Calculated properties

With r2SCAN meta-GGA, we obtain for orthorhombic MnRu6Si5 [Cmmm, orthorhombic] a logarithmic volume derivative of the magnetic moment of 0.64 and a K of 268 GPa.
With r2SCAN meta-GGA, we obtain for LaCu2GaGe [P4/nmm] a DOS at E_F of 0.40 per eV per atom.
With r2SCAN meta-GGA, we obtain for monoclinic Nb2O12SSi2 [Cc, monoclinic] a C46 of -11.6 GPa.
With r2SCAN meta-GGA, we obtain for orthorhombic IrMg2P2Ru [Ibam, orthorhombic] a reflectance dip wavelength of 570 nm and a R_min at the reflectivity dip of 32 %.
With r2SCAN+rVV10, we obtain for orthorhombic AgPtSe4 [Imma, orthorhombic] a real part of the dielectric constant at a wavelength of 633 nm of 15 and an imaginary part of the dielectric function at 633 nm of 14.
With r2SCAN+U+rVV10, we obtain for hexagonal HgI3Ti [P-6c2, hexagonal] a m_e* in the ab plane of 5.8 m_e and an electron effective mass along c of 2.0 m_e.
Calculations on orthorhombic B4MgOs3 [Cmcm, orthorhombic] with r2SCAN meta-GGA yield a C44 of 120 GPa, a C55 of 149 GPa and a C66 of 201 GPa.
Calculations on orthorhombic BaNiO5Tb2 [Immm, orthorhombic] with r2SCAN meta-GGA yield a mean-field transition temperature T_MF without 4f moments of 270 K and a Weiss constant θ without 4f-electron moments of -255 K.
Calculations on orthorhombic AsNiSn [Pmn2_1, orthorhombic] with r2SCAN meta-GGA yield an occupation n_3d per Ni atom of 8.8, an occupied Ni 3d band center relative to the Fermi level of -2.37 eV, an occupation n_5s per Sn atom of 1.6, an occupied Sn 5s band center relative to the Fermi level of -6.99 eV, an occupation n_5p per Sn atom of 2.4 and an occupied Sn 5p band center relative to the Fermi level of -3.34 eV.
Calculations on orthorhombic barium nitridoborate (Ba3B2N4) [P2_12_12_1, orthorhombic] with r2SCAN + spin-orbit coupling yield a r2SCAN+SOC band gap of 2.87 eV.
Calculations on orthorhombic AuBa2In5 [Cmcm, orthorhombic] with r2SCAN meta-GGA yield an ω_p of 2.79 eV, an rms electron group velocity at E_F of 4.96 ×10⁵ m/s, a resistivity–mean free path product (ρλ) of 33.2 ×10⁻¹⁶ Ω m², a smallest intraband plasma frequency of 2.51 eV, a maximum Drude plasma frequency of 3.04 eV and a resistivity scaling figure of merit ρλ for the best axis of 29.7 ×10⁻¹⁶ Ω m².
In the lab, ZrSe2 (P-3m1) shows a smallest direct gap of 1.61 eV and a band gap of 1.1 eV (1T). With GW (G0W0@r2SCAN), we obtain for CdI2-type zirconium diselenide a computed min. direct gap of 2.02 eV, a quasiparticle weight at the valence band maximum of 0.75, a quasiparticle renormalization factor Z at the CBM of 0.75, a computed electronic band gap E_g with SOC included of 1.08 eV and a computed direct gap E_g,dir with spin-orbit coupling included of 1.88 eV.
Calculations on NaC6O2Br4 [P21/c] with r2SCAN+rVV10 yield a rigidity modulus of 11.1 GPa, a Young's modulus of 27.5 GPa, a Poisson's ratio of 0.24, a ρ of 3.26 g/cm^3, a K of 16.1 GPa and a universal elastic anisotropy (A_U) of 1.3.
With r2SCAN meta-GGA, we obtain for orthorhombic Cr3Nb4Ru [Pmmm, orthorhombic] an E_f of 0.00 eV/atom.
With r2SCAN meta-GGA, we obtain for hexagonal Au2CaZn3 [P6/mmm, hexagonal] a rigidity modulus of 36.0 GPa, a Young's modulus of 95.5 GPa, a Poisson's ratio of 0.32, a ρ of 9.52 g/cm^3, a K of 88.5 GPa and a universal elastic anisotropy (A_U) of 0.16.
With r2SCAN meta-GGA, we obtain for orthorhombic Ag2Cl2HgO [Cmc2_1, orthorhombic] an occupation n_4d per Ag atom of 9.9, an occupied Ag 4d band centre relative to the VBM of -2.17 eV, an occupation n_5d per Hg atom of 9.7, an occupied Hg 5d band centre relative to the VBM of -6.13 eV, an occupation n_2p per O atom of 5.1 and an occupied O 2p band centre relative to the VBM of -3.50 eV.
Calculations on ScPS4 [P-1] with r2SCAN+rVV10 yield a m_h* (6° from b) of 1.1 m_e, an effective mass of holes at 6° to the ab-plane normal of 1.4 m_e and a valence-band hole effective mass at an angle of 2° to the reciprocal axis a* of 2.7 m_e.
With r2SCAN+U, we obtain for Ba2CaV2Si4O14 [P1] an E_f of -3.05 eV/atom.
Calculations on hexagonal Al3FeSn2Zr3 [P-62m, hexagonal] with r2SCAN meta-GGA yield a logarithmic volume derivative of the magnetic moment of 3.09 and a K of 108 GPa.
With r2SCAN meta-GGA, we obtain for tetragonal AlGa3Pt4Sr2 [P-4m2, tetragonal] an E_f of -0.96 eV/atom.
With r2SCAN+U+rVV10, we obtain for vivianite (Fe3(PO4)2·8H2O) a logarithmic volume derivative of the magnetic moment of 0.01 and a K of 46.3 GPa.
With r2SCAN+rVV10, we obtain for monoclinic FeSe2V [P2_1/c, monoclinic] a density-of-states mass m_d* for holes of 2.1 m_e, a valence band effective density of states N_v at room temperature of 7.5e+19 cm^-3 and a separation of the two highest valence bands in the VBM spin channel of 0.25 eV.
Calculations on tetragonal Ag3F10Fr4 [I4/mmm, tetragonal] with r2SCAN meta-GGA yield a DOS at the Fermi level (SOC included) of 0.22 per eV per atom.
Calculations on Zn3O(SO4)2 [P21/m] with HSE06 hybrid DFT yield a computed min. direct gap of 5.62 eV and a computed electronic band gap E_g with SOC included of 5.62 eV.